Calculated properties

According to LDA, In3I2Br (space group P-6m2, hexagonal) (remark: without LO-TO splitting) has a highest optical phonon frequency at Γ of 112 cm⁻¹. According to PBEsol, cubic spinel Ge3N4 (remark: without LO-TO splitting) has a highest optical phonon frequency at Γ of 826 cm⁻¹. Measurements on it find a highest zone-centre phonon of 856 cm⁻¹ (powder, Raman spectroscopy). According to SevenNet-l3i5 (machine-learned potential), MnFeCo3Ni3 (space group P-4m2) (remark: without LO-TO splitting) has a highest optical phonon frequency at Γ of 271 cm⁻¹. At the PBE+D3(BJ) level, Cd2AsCl (space group R3m, rhombohedral) (remark: without LO-TO splitting) shows a highest optical phonon frequency at Γ of 196 cm⁻¹. According to PBE, Pt2GeSi (space group Pmn21, orthorhombic) (remark: without LO-TO splitting) has a highest optical phonon frequency at Γ of 380 cm⁻¹. According to optB88-vdW, C40 CrSi2 (space group P6222) (at 1.5 GPa) (remark: without LO-TO splitting) has a highest optical phonon frequency at Γ of 457 cm⁻¹. As measured, CrSi2 (P6422) at ambient pressure has a highest zone-centre phonon of 456 cm⁻¹ (single crystal, 295 K, circularly polarised Raman). According to PBEsol, Ba3NBi (space group Pm-3m) (remark: without LO-TO splitting) has a highest optical phonon frequency at Γ of 109 cm⁻¹. At the PBEsol level, TiMoN2 (space group P-6m2) (at 9 GPa) (remark: without LO-TO splitting) shows a highest optical phonon frequency at Γ of 641 cm⁻¹. At the PBE level, cubic WO3 (remark: without LO-TO splitting) shows a highest optical phonon frequency at Γ of 556 cm⁻¹. According to PBE, HfPd2 (space group I4/mmm) (remark: without LO-TO splitting) has a highest optical phonon frequency at Γ of 186 cm⁻¹. At the PBEsol level, MgZnO2 (space group Fmm2) (remark: without LO-TO splitting) shows a highest optical phonon frequency at Γ of 562 cm⁻¹. At the PBE level, the Er-Au-Al compound ErAuAl (space group F-43m, cubic) (remark: without LO-TO splitting) shows a highest optical phonon frequency at Γ of 174 cm⁻¹. At the SevenNet-l3i5 (machine-learned potential) level, Na2OsSe4 (sodium osmium selenide) (space group P-62m, hexagonal) (remark: without LO-TO splitting) shows a highest optical phonon frequency at Γ of 232 cm⁻¹. According to PBEsol, LiInO2 (space group I41/amd) (-1.2% biaxial strain in the (001) plane) (remark: without LO-TO splitting) has a highest optical phonon frequency at Γ of 578 cm⁻¹. At the PET-OMat-S (machine-learned potential) level, Ru4Mo3 (space group R-3m) (remark: without LO-TO splitting) shows a highest optical phonon frequency at Γ of 220 cm⁻¹. At the GFN1-xTB (tight binding) level, In3P2As (space group P3m1, trigonal) (remark: without LO-TO splitting) shows a highest optical phonon frequency at Γ of 336 cm⁻¹. According to PBEsol, HfSiO4 (space group P-6m2, hexagonal) (remark: without LO-TO splitting) has a highest optical phonon frequency at Γ of 1169 cm⁻¹. As measured, HfSiO4 (I41/amd) has a highest zone-centre phonon of 1022 cm⁻¹ (powder, Raman spectroscopy). According to PBEsol, wurtzite InSb (space group P63mc, hexagonal) ((0001)-plane biaxial strain: +1%) (remark: without LO-TO splitting) has a highest optical phonon frequency at Γ of 171 cm⁻¹. When unstrained InSb (zinc blende, F-43m) is measured, the highest zone-centre phonon is 180 cm⁻¹ (Raman spectroscopy). According to PBEsol, the Ti-Co-Ag-Al compound TiCoAgAl (space group P4mm, tetragonal) ((001) in-plane biaxial strain of -3.6%, no out-of-plane cell relaxation) (remark: without LO-TO splitting) has a highest optical phonon frequency at Γ of 354 cm⁻¹. According to PBE, rock-salt NaCl (space group Fm-3m) (remark: without LO-TO splitting) has a highest optical phonon frequency at Γ of 152 cm⁻¹. Experiment gives NaCl (Fm-3m) a highest zone-centre phonon of 164 cm⁻¹ (film, far-infrared transmission). According to PBEsol+D3(BJ), rock salt LiH (uniaxial ε_[111] = +1.6%, ε_⊥ = 0) (remark: without LO-TO splitting) has a highest optical phonon frequency at Γ of 686 cm⁻¹. When unstrained LiH (Fm-3m) is measured, the highest zone-centre phonon is 592.4 cm⁻¹. At the PET-OMat-S (machine-learned potential) level, the Ni-Fe compound NiFe (space group Pm-3m, cubic) (pressure: 2.5 GPa) (remark: without LO-TO splitting) shows a highest optical phonon frequency at Γ of 237 cm⁻¹. According to PET-OMat-S+D3(BJ) (machine-learned potential), a 2D form of BAs (remark: without LO-TO splitting) has a highest optical phonon frequency at Γ of 817 cm⁻¹. According to PBEsol, rhombohedral Sb (space group R-3m, rhombohedral) ((0001) in-plane biaxial strain of -1.5%, no out-of-plane cell relaxation) (remark: without LO-TO splitting) has a highest optical phonon frequency at Γ of 136 cm⁻¹. Experiment gives unstrained Sb (rhombohedral beta-antimony, R-3m) a highest zone-centre phonon of 150.1 cm⁻¹ (Raman microscopy). At the MACE-MPA-0 (machine-learned potential) level, V5HfCN5 (space group P3m1, trigonal) (remark: without LO-TO splitting) shows a highest optical phonon frequency at Γ of 494 cm⁻¹. According to MACE-MPA-0 (machine-learned potential), TiSiO4 (space group Ima2, orthorhombic) (remark: without LO-TO splitting) has a highest optical phonon frequency at Γ of 1072 cm⁻¹. At the PET-MAD-S 1.6 (machine-learned potential) level, Ta2O5 (tantalum oxide) (space group Cmmm, orthorhombic) (pressure: 5 GPa) (remark: without LO-TO splitting) shows a highest optical phonon frequency at Γ of 859 cm⁻¹. At the PBEsol level, AlGa2AsSb2 (space group P3m1, trigonal) (remark: without LO-TO splitting) shows a highest optical phonon frequency at Γ of 317 cm⁻¹. At the PET-OMat-S (machine-learned potential) level, YScInN3 (yttrium scandium indium nitride) (space group Imm2, orthorhombic) (remark: without LO-TO splitting) shows a highest optical phonon frequency at Γ of 520 cm⁻¹. According to PBE, a sheet of GeBi2Te4 (+3% biaxial strain in its plane) (remark: without LO-TO splitting) has a highest optical phonon frequency at Γ of 137 cm⁻¹. At the PET-OMat-S (machine-learned potential) level, the Pt-Ir-Sn compound PtIr3Sn4 (space group R3, rhombohedral) (remark: without LO-TO splitting) shows a highest optical phonon frequency at Γ of 184 cm⁻¹. At the PBE level, In3ScO6 (indium scandium oxide) (space group R3, rhombohedral) (keeping the In3GaO6 lattice) (remark: without LO-TO splitting) shows a highest optical phonon frequency at Γ of 623 cm⁻¹.